MnZnTe2 in R-3m by WC -> magnetization M 0.94 Bohr magnetons per atom
HfSi5N8 in I-4 by HSE06@PBE -> theoretical E_g (direct) 4.847 eV
ZrNI in R-3m, -0.5% biaxial strain in the (0001) plane by PBE+D3(BJ) -> lattice constant a 3.688 angstrom, lattice constant c 31.29 angstrom, density 6.274 g/cm3, average nearest-neighbor distance ⟨d_NN⟩ 2.461 angstrom, minimum first-shell coordination distance d_min of N 2.158 angstrom, distance from N to its farthest first-shell neighbor 2.167 angstrom [measured: unstrained ZrNI (FeOCl type, Pmmn): density 5.31 g/cm³ (X-ray density, X-ray powder diffraction); unstrained ZrNI (R-3m): a = 3.718, c = 31.381 Å (single crystal, single-crystal X-ray diffraction)]
WMoN in P2/m by WC -> atomic volume 12.0 A^3/atom
gold(I) iodide in P4_2/ncm by LDA -> G_H 9.82 GPa, aggregate Young's modulus Y (VRH) 25.92 GPa, second-order elastic constant C11 39.88 GPa, second-order elastic constant C12 19.14 GPa, second-order elastic constant C13 15.88 GPa
V7WCN5 in Amm2 by SevenNet-l3i5 (machine-learned potential) -> atomic volume 10.0 A^3/atom
Ga2AlN3 in R3 by HSE06@PBE -> theoretical band gap 3.68 eV [measured: Ga2AlN3 (alloy, P63mc): band gap 4.09 eV (film, photoluminescence peak)]
LaCu in Pm-3m, on the lattice of LaAg by PBEsol -> second-order elastic constant C44 14.89 GPa, Poisson's ratio (Voigt–Reuss–Hill average) 0.309, polycrystalline longitudinal sound velocity 2.946 km s⁻¹, S-wave velocity of the polycrystalline material 1.550 km s⁻¹, elastic-constant Debye temperature T_D 173.4 K
MnFe2Co2 in Fmmm by PBEsol -> spin polarisation near the Fermi level 4.68 %, largest single-site spin moment (m_max) 2.363 μB
BaSrHf2S6 in P-6m2 by PBEsol -> atomic volume 23.7 A^3/atom
PtRhCo2 in R-3m by PBE -> average DOS within approximately ±0.2 eV of the Fermi level 1.249 states/eV per atom, mean magnitude of the group velocity on the Fermi surface 3.273 10⁵ m/s, spin polarisation near the Fermi level -54.60 %, largest single-site spin moment (m_max) 1.930 μB, intraband plasma frequency ω_p (isotropic average) 6.382 eV, unscreened plasma energy in the basal plane 7.038 eV
chalcopyrite-type zinc silicon phosphide by r2SCAN -> theoretical E_g (direct) 1.555 eV [measured: smallest direct gap 2.96 eV (chalcopyrite, 298 K, at Gamma)]
B2 ScAg in Pm-3m by PBEsol -> bulk modulus B_0 92 GPa
GeTaVS6, sheet by r2SCAN -> ionisation energy 5.65 eV
WMoSe3Te in P3m1 by PBE+D3(BJ) -> lattice constant a 3.328 angstrom, lattice constant c 25.96 angstrom, density 8.595 g/cm3, average nearest-neighbor distance ⟨d_NN⟩ 2.564 angstrom, minimum first-shell coordination distance d_min of Te 2.695 angstrom, distance from Te to its farthest first-shell neighbor 2.704 angstrom
ordered W0.25Mo0.75N in Cmce by PBE (remark: doubtful: the cells may differ in a second way, such as a distortion that only some of them made, so their differences needn't come from the stated change) -> average DOS within approximately ±0.4 eV of the Fermi level 0.471 states/eV per atom, energy relative to the P63mc ordering 10.17 meV atom⁻¹